formula, space group, method, V/N [Å³/atom], measured
monoclinic PbCd₂MgSSe₃, #6, BEEF-vdW, 31, -
rhombohedral AgCsBr₂, #166, PBEsol+D3(BJ), 30, AgCsBr2 (Cmcm): volume = 33.86 Å³/atom (diffraction)